Calculated properties

Task: estimate the GFN1-xTB (tight binding) result for an atomically thin sheet of MoNbS4 (+2% biaxial strain in its plane).
Answer: average DOS within approximately ±0.2 eV of the Fermi level 0.888 states/eV per atom, ΔE vs. the undeformed cell 7.427 meV per atom and mean in-plane 2D stress (positive = tensile) 1.726 N/m

Q: What does MEAM (force field) give for NiCo [Pm-3m]?
A: The relative total energy (P2/m phase taken as zero) is 134.5 meV per atom.

Task: estimate the SevenNet-0 (machine-learned potential) result for cubic perovskite RbZnF3 [Pm-3m].
Answer: V/N 14.7 A^3/atom
Measurements on RbZnF3 (P63/mmc) find a volume of 14.50 Å³/atom (diffraction).

Q: What does LDA+U give for Ti2LaKO6 [Fm-3m]?
A: The G_Hill is 120.7 GPa, the Young's modulus (Voigt–Reuss–Hill average) is 303.3 GPa, the elastic stiffness constant C11 is 385.6 GPa, the elastic stiffness constant C12 is 118.7 GPa and the elastic stiffness constant C44 is 112.9 GPa.

Task: estimate the optB88-vdW result for GaScO3 [Pm-3m] (remark: without LO-TO splitting).
Answer: ω_max(Γ) 776 1/cm

Task: estimate the MACE-MPA-0 (machine-learned potential) result for ordered PdNiSi0.5Ge1.5 [Pm] (+3.6% biaxial strain in the (001) plane).
Answer: ΔE vs. the undeformed cell 17.21 meV per atom and average in-plane stress (tensile positive) 4.862 GPa

Q: What does r2SCAN meta-GGA give for L12 GaFe3 (spins ferromagnetic)?
A: The ΔHf is -0.13 eV per atom.

Q: What does r2SCAN meta-GGA give for NiCo3Fe4 [Cmmm] (-1.5% uniaxial strain along [010])?
A: The net magnetic moment μ is 2.28 μ_B/atom.

Q: What does Stillinger-Weber (force field) give for Cd3Zn2S3Se2 [R3m] (-4.5% uniaxial strain along [1-100], other dimensions held)?
A: The ΔE vs. the undeformed cell is 18.45 meV per atom and the longitudinal stress in uniaxial tension (+) or compression (−) is -5.487 GPa.

Task: estimate the GW (G₀W₀@PBE) result for SnSSe [P-3m1] (+1.5% biaxial strain in the (0001) plane).
Answer: theoretical band gap 1.20 eV
Experiment gives SnSSe (alloy, P-3m1) a band gap of 1.59 eV (nanostructure, diffuse reflectance).

Task: estimate the DFT (PBE) result for La4Se3S2O2 [Amm2] (at 1 GPa).
Answer: lattice constant a 9.666 angstrom, cell parameter along the b axis 4.200 angstrom, lattice parameter c 13.67 angstrom, crystal density 5.319 g cm⁻³, ⟨dNN⟩ 2.572 angstrom and shortest S nearest-neighbour distance 2.602 angstrom

Q: What does PET-OMat-S (machine-learned potential) give for NiPt3Ti4Ge4 [R3m] (+3% biaxial strain in the (0001) plane, other dimensions held)?
A: The ΔE vs. the undeformed cell is 31.37 meV per atom and the average in-plane stress (tensile positive) is 8.992 GPa.

Task: estimate the PET-OMAD-S (machine-learned potential) result for Mg2HgSeTe2 [I-4m2].
Answer: bulk modulus 39 GPa

Q: What does DFT-LDA give for Ta2Nb2AsBi3 [C2] (-1% biaxial strain in the (001) plane)?
A: The average DOS within approximately ±0.2 eV of the Fermi level is 0.269 states/eV per atom and the average in-plane stress (tensile positive) is -3.436 GPa.

Q: What does r2SCAN meta-GGA give for SnMgP2 [Ima2] (remark: doubtful: it includes the strain energy of another functional's geometry)?
A: The ΔHf is -0.02 eV per atom.

Task: estimate the PBE0@PBE result for SnSi5C6 [Pm].
Answer: theoretical minimum direct band gap 2.620 eV

Task: estimate the r2SCAN meta-GGA result for Heusler SnAg2Li [Fm-3m].
Answer: lattice constant a 6.620 angstrom, crystal density 7.815 g cm⁻³ and ⟨dNN⟩ 2.867 angstrom
Experimentally, it has a = 6.592 Å (293 K, diffraction).

Q: What does SevenNet-l3i5 (machine-learned potential) give for ordered Sr0.5Ca0.5RuO3 [I-42m] (+3% biaxial strain in the (001) plane, other dimensions held)?
A: The ΔE vs. the undeformed cell is 22.02 meV per atom and the average in-plane stress (tensile positive) is 9.402 GPa.

Q: What does HSE06 hybrid DFT give for an atomically thin sheet of Mo3TiS6Se2 (+3% biaxial strain in its plane) (remark: doubtful: the step to a band edge, which was taken from another method's bands, may not hold here)?
A: The E_vac − E_CBM is 5.80 eV.

Q: What does r2SCAN meta-GGA give for Zn3CdMg2O6 [Pmmm] (+1.6% biaxial strain in the (001) plane, other dimensions held)?
A: The ⟨dNN⟩ is 2.137 angstrom, the shortest O nearest-neighbour distance is 2.097 angstrom and the longest center-to-vertex distance in the O coordination polyhedron is 2.319 angstrom.

Q: What does HSE06@PBE give for ordered In0.5Ga0.5N [P3m1]?
A: The theoretical band gap is 1.34 eV.
In experiments on In0.5Ga0.5N (alloy, wurtzite, P63mc), the band gap is 1.75 eV (film, 295 K, optical absorption).

Task: estimate the DFT (PBEsol) result for PbGeO3 [Pm-3m] (-2% uniaxial strain along [001]).
Answer: ΔE vs. the undeformed cell 3.074 meV per atom

Task: estimate the r2SCAN meta-GGA result for GeSiO4 [Cc] (remark: doubtful).
Answer: hole effective mass (harmonic mean over directions) 7.167 m₀

Task: estimate the DFT-LDA result for In2NBr [R3m].
Answer: theoretical band gap 0.50 eV